According to hybrid DFT (HSE06), SiTe2 (Pna21) has a calculated energy gap of 1.80 eV.

According to r²SCAN+rVV10, tetragonal CaO4S (P4_12_12) has a calculated energy gap of 6.79 eV.

At the hybrid DFT (HSE06) level, orthorhombic CaO4Ta2 (Pnnm) shows a calculated energy gap of 1.94 eV.

According to hybrid DFT (HSE06), monoclinic CdO3Si (P2_1/c) has a calculated energy gap of 4.49 eV. In experiments on CdO3Si (P21/c), the band gap is 5.1 eV (powder, 10 K, synchrotron UV-VUV luminescence excitation edge).

At the DD-r²SCANH level, tetragonal Al2MgN4Si (I-42m) shows a calculated energy gap of 5.52 eV.

At the hybrid DFT (HSE06) level, Ti3Po2O10 (P-1) shows a calculated energy gap of 3.95 eV.

According to hybrid DFT (HSE06), In2Te4S (P-1) has a calculated energy gap of 1.24 eV.

At the r²SCAN+rVV10 level, 4H-S2Sn shows a calculated energy gap of 1.56 eV. In the lab, it shows a band gap of 2.22 eV (4-layer polytype, optical absorption).

At the rev-vdW-DF2 level, rhombohedral B4Mg3 (R-3m) shows a calculated energy gap of 0.00 eV.

At the DFT (r2SCAN) level, triclinic O16Sr2Te7 (P1) shows a calculated energy gap of 3.35 eV.

According to DD-r²SCANH with spin-orbit coupling, tetragonal Cu2O2Zn (I4/mmm) has a calculated energy gap of 3.28 eV.

According to DFT (r2SCAN), Li2NiSnO4 (P2/m) has a calculated energy gap of 2.44 eV.

According to hybrid DFT (HSE06), triclinic CrF12Mg3V2 (P-1) has a calculated energy gap of 3.80 eV.

At the hybrid DFT (HSE06) level, orthorhombic LuNbO3 (Ima2) shows a calculated energy gap of 2.21 eV.

According to hybrid DFT (HSE06), tetragonal GeMgSb2 (I-42d) has a calculated energy gap of 0.93 eV.

At the r²SCAN+D4 level, monoclinic AsBiO3 (P2_1) shows a calculated energy gap of 3.20 eV.

According to DFT (r2SCAN), WO3 (P6) has a calculated energy gap of 2.67 eV. Experiment gives WO3 (phase not stated) a band gap of 2.8 eV (indirect, approximate).

According to hybrid DFT (HSE06), orthorhombic O3SiZn pyroxene has a calculated energy gap of 5.54 eV.

At the HSE06+D3 level, rhombohedral Sb3ScTe6 (R-3m) shows a calculated energy gap of 0.73 eV.

At the G0W0 with spin-orbit coupling level, tetragonal Cl2Se2Zn3 (P-4m2) shows a calculated energy gap of 3.76 eV.

According to hybrid DFT (HSE06), monoclinic C2CsKPd (C2/m) has a calculated energy gap of 2.40 eV.

At the hybrid DFT (HSE06) level, triclinic ordered Cs0.5Li0.5GaSeCl2 (P1) shows a calculated energy gap of 4.17 eV.

According to hybrid DFT (HSE06), monoclinic AuCuDy2Sr2Te6 (P2_1/m) (remark: 4f levels left out) has a calculated energy gap of 1.21 eV.

According to DFT (r2SCAN), FeGa2Al (P-421m) has a calculated energy gap of 0.55 eV.